| crystal | symmetry | case | experimental value | theory | result |
|---|---|---|---|---|---|
| Ba₃In₂O₅F₂ | I4/mmm, tetragonal | - | a = 4.18, c = 22.82 Å (joint powder X-ray and neutron refinement) | DFT-PBEsol | lattice parameter a 4.186 Å; cell length c 22.54 Å |
| matlockite-type SrFI | - | sheet, 1L | - | SevenNet-0+D3(BJ) (machine-learned potential) | cleaving energy 0.26 J m-2 |
| intermetallic Ti₃TaAl₈ | Imm2, orthorhombic | - | - | MS2 | average DOS within approximately ±0.4 eV of the Fermi level 0.443 states/eV per atom |
| zirconium molybdenum telluride (ZrMoTe₈) | P422, tetragonal | (100) facet, thickness t = 13.1 Å | - | DFT-PBE | average DOS within approximately ±0.2 eV of the Fermi level 0.651 states/eV per atom |